First-principles data

Measurements on unstrained CsCdBr3 (P63/mmc) find an optical gap of 4.1 eV (experimental value quoted from earlier work). With HSE06@PBE, we obtain for hexagonal cesium cadmium tribromide (No. 194) (+1.8% shear strain between [11-20] and [1-100]) a theoretical band gap of 4.0 eV.
Calculations on tetragonal lead(II) titanate (No. 99) with GW (G0W0 from PBE) yield a theoretical band gap of 3.5 eV.